Crystal, Symmetry, System, Functional, Remark, Result, measured
In3AlN3Sb, Pmm2, "neutral Al-on-Sb antisite, 32-atom cell", DFT (PBEsol), -, density of states within about 0.4 eV of the Fermi energy 0.126 states/eV per atom, -
Sc5AlN6, No. 157, -, hybrid DFT (HSE06), -, calculated smallest direct gap 1.720 eV, -
HfTa2C3, No. 164, "boron on the carbon site (B_C) (next to 3 Hf and 3 Ta), site fraction 1/12", DFT (PBEsol), -, substitution energy E_sub 0.5 eV, -
1T-PtSSe, -, "freestanding sheet, 1L nanosheet", rev-vdW-DF2, -, calculated energy band gap 1.5 eV, -
B2 ScRu, -, -, DFT (PBEsol), -, E_f -0.5 eV/atom, "formation enthalpy = -89 kJ/mol (powder, direct synthesis calorimetry)"
zincblende ZnO, -, -, PET-OMat-S (machine-learned potential), -, volume per atom 12 Å³/atom, ZnO (P63mc): volume = 11.80 Å³/atom (diffraction)
(100)-oriented InGaAlSb3 surface, No. 44, 4.4 Å slab, PBEsol+D3, -, electron affinity (EA) 3.7 eV, -
KBr, No. 166, "barium on the potassium site (Ba_K), -2.4% equibiaxial strain parallel to (111), Ba doping level 6.25%", DFT (PBE), "doubtful: the moment doesn't fit the electron count, so bands are partly filled on this k-mesh", net spin magnetisation per cell 0.750 Bohr magnetons; largest single-site spin moment (m_max) 0.024 Bohr magnetons, -